* ScCo6InN2 [P4/mmm]: RPBE magnetization M 0.6 μB/atom
* Bi8InLiTe14 [P2/m], -1.5% uniaxial deformation along [010]: PET-OMat-S+D3(BJ) (machine-learned potential) average volume per atom 32 Å³ per atom
* CoRu [Cm], -1.5% uniaxial deformation along [001]: DFT-PBEsol a-axis lattice constant 11.05 Å, unit cell dimension b 2.579 Å, lattice parameter c 5.043 Å, crystallographic density Dx 11.39 g cm⁻³, average nearest-neighbour interatomic distance 2.478 Å, distance from cobalt to the closest atom in its first coordination shell 2.459 Å
* cubic HfO3Pb [Pm-3m]: vdW-DF average volume per atom 15 Å³ per atom [expt.: HfO3Pb (Pbam): volume 13.97 Å³/atom (diffraction)]
* ordered W0.5Mo0.5Se2 [P-3m1], -1.5% uniaxial deformation along [11-20]: MACE-MPA-0+D3(BJ) (machine-learned potential) strain energy per atom 2.721 meV per atom, σ (uniaxial, tension positive) -2.896 GPa
* Ag2SnZn [Fm-3m]: DFT-PBE average volume per atom 20 Å³ per atom
* NbRu2Ti [P4/mmm], (001)-plane biaxial strain: -1%: revTPSS density of states within about 0.2 eV of the Fermi energy 0.832 states/eV per atom, mean Fermi velocity ⟨vF⟩ 3.665 10⁵ m/s
* ordered Sn0.5Ge0.5O [P4/nmm], (001)-plane biaxial strain: +1.5%: DFT-r2SCAN calculated band-gap energy 1.3 eV